Calculated properties

According to DFT (r2SCAN), Nb$_2$Mo$_7$C$_6$O$_2$N$_2$ (space group P$\bar{3}$m1) has an average volume per atom of 10.7 Å^3/atom. According to DFT (PBEsol), α-NaVO3 (space group C2/c) has an average volume per atom of 14.1 Å^3/atom. As measured, NaVO3 (Cc) has a volume of 13.74 Å³/atom (diffraction). At the PBEsol against the same mixture relaxed again level, Ti$_2$GaSnC (space group R3m) (compare: mixture) shows an energy above the competing phase assemblage at the GGA-PBEsol level of 26 meV atom⁻¹. According to DFT (r2SCAN), the (101) Ti$_2$TcFe surface (space group P4/mmm) has a workfunction of 4.04 eV. According to r2SCAN+rVV10, the (001) surface of Cs2HfO3 (space group Cmce) has an E$_{surf}$ of 0.35 J/m2. According to DFT (r2SCAN), Fe3AlTe2 (space group P63/mmc) has a bulk elastic modulus of 29 GPa. At the r2SCAN+rVV10 level, AgAlI3Br (space group Pnma) shows a bulk elastic modulus of 10 GPa. At the DFT (r2SCAN) level, InGa3N4 (space group Pmn21) shows a net magnetic moment μ of 0.00 Bohr magnetons per atom. At the r2SCAN+rVV10 level, Mn$_2$TaSe$_6$ (space group C2/m) shows an average volume per atom of 21.9 Å^3/atom. According to DFT (r2SCAN), Nb$_4$W$_2$NiTl$_2$ (space group I4/mmm) has a calculated density of 11.90 g cm⁻³, a formation energy with respect to competing phases of 220 meV atom⁻¹, a crystal binding energy relative to isolated atoms of 5.47 eV/atom and a DOS at the Fermi level of 0.54 per eV per atom. According to r2SCAN+U, V$_3$(PO$_4$)$_2$ (space group P2$_1$/c) has an average volume per atom of 11.6 Å^3/atom. According to r2SCAN+D4, ThS$_2$ (space group P$\bar{3}$m1) has a calculated density of 5.42 g cm⁻³ and a formation energy with respect to competing phases of 184 meV atom⁻¹. In the lab, ThS2 (Pnma) shows a density of 7.36 g/cm³ (theoretical density).